Computed values

r2SCAN run on Zn2SSe in P-4m2, +2.4% biaxial strain in the (001) plane, other dimensions held finished: mean nearest-neighbour (NN) spacing = 2.422 Å, shortest bond length from S to its first coordination sphere = 2.390 Å, d_max from S to its first coordination shell = 2.391 Å
r2SCAN+D3(BJ) run on hexagonal Cd3 Ti4 in P6/mmm, hexagonal, on the lattice of Ti4In3 finished: net magnetization = 0.21 μB/atom
r2SCAN+SOC run on tetragonal In1 Nb1 Ru2 in I4/mmm, tetragonal finished: V/N = 15.9 Å3/atom
r2SCAN run on orthorhombic Ga1 Se2 Y3 in Immm, orthorhombic, -1% biaxial strain in the (001) plane finished: minimum optical phonon frequency ω_min at the Γ point (imaginary modes negative) = 96.86 1/cm
PBEsol run on tetragonal Mg1 Pt2 Sn1 Sr1 in I-4m2, tetragonal finished: B_0 = 91 GPa
PET-OMat-S (machine-learned potential) run on rhombohedral Be1 K2 P2 Rb2 in R3m, rhombohedral finished: V/N = 34.9 Å3/atom
HSE06 run on tetragonal Al1 B1 Ta1 Ti2 in P4/mmm, tetragonal finished: elastic tensor component C33 = 404.1 GPa, elastic tensor component C44 = 84.29 GPa, Hill-averaged Poisson ratio = 0.225, polycrystalline longitudinal sound velocity = 6.777 km s⁻¹, v_t (polycrystal) = 4.038 km s⁻¹, Debye temperature from elastic constants = 534.3 K
vdW-DF3-opt1 run on L12 TiIr3 in Pm-3m, +2% biaxial strain in the (111) plane finished: V/N = 14.7 Å3/atom; vs expt.: unstrained TiIr3 (Pm-3m): volume = 14.36 Å³/atom (diffraction)
PET-OMAD-S (machine-learned potential) run on monoclinic C2 Ta3 V1 in Pm, monoclinic finished: heat of formation = -0.60 eV per atom
SevenNet-0 (machine-learned potential) run on rhombohedral potassium hexafluoroiridate(V) (KIrF₆) in R-3m, rhombohedral finished: B_0 = 17 GPa
OFR2 run on orthorhombic Si1 Ta1 in Cmcm, orthorhombic finished: V/N = 15.0 Å3/atom
r2SCAN run on Au3NbSe4 in P-43m finished: heat of formation = -0.38 eV per atom
OFR2 run on orthorhombic Al4 Cu1 Rh3 in Pmmm, orthorhombic finished: V/N = 13.1 Å3/atom
MACE-MPA-0 (machine-learned potential) run on elpasolite Cs₂KCuF₆, -0.8% biaxial strain in the (111) plane finished: V/N = 18.8 Å3/atom
PBEsol+DMFT run on HfRuRhAl in F-43m finished: theoretical band gap = 0.00 eV
HSE06 run on tetragonal lithium tetraselenophosphate (Li₃PSe₄) in I-42m, tetragonal finished: theoretical direct band gap = 2.981 eV, hole effective mass (harmonic mean over directions) = 1.020 mₑ
r2SCAN run on Al3AsSb2 in I-4m2, +3% uniaxial strain along [001] finished: V/N = 27.5 Å3/atom
MACE-MPA-0 (machine-learned potential) run on orthorhombic Al1 Lu1 O8 Ta2 in Imm2, orthorhombic finished: minimum optical phonon frequency ω_min at the Γ point (imaginary modes negative) = 63.84 1/cm
rVV10 run on trigonal Ga1 In1 Se2 in P3m1, trigonal, +3% shear strain between [11-20] and [0001] (remark: without LO-TO splitting) finished: highest optical phonon frequency at Γ = 249 1/cm
r2SCAN+SOC run on orthorhombic Al1 Lu1 Zn1 in Imma, orthorhombic finished: V/N = 18.3 Å3/atom
HISS run on tetragonal C1 Ga1 Sc2 Zr1 in P4/mmm, tetragonal finished: B_0 = 127 GPa
OFR2 run on orthorhombic Mo1 Nb1 Ti1 in Imma, orthorhombic finished: near-Fermi-level density of states (DOS, window half-width ≈ 0.2 eV) = 1.148 states/eV per atom
r2SCAN run on monoclinic Pd1 Pt2 Sn4 in Cm, monoclinic finished: ρ_calc = 11.12 g/cm3, mean nearest-neighbour (NN) spacing = 2.698 Å, lattice constant a = 12.69 Å, b = 4.229 Å, lattice constant c = 5.579 Å, angle β between the conventional lattice vectors a and c = 104.3 deg
r2SCAN run on HfZrO4 in Pc, -0.5% biaxial strain in the (001) plane (remark: without LO-TO splitting) finished: highest optical phonon frequency at Γ = 740 1/cm